First-principles data

When Gd4Sb3 (I-43d) is calculated with r2SCAN+rVV10, the formation energy per atom is -1.25 eV atom⁻¹. Measurements on Gd4Sb3 (I-43d) find a formation enthalpy of -811.8 kJ/mol (powder, 300 K, calorimetry).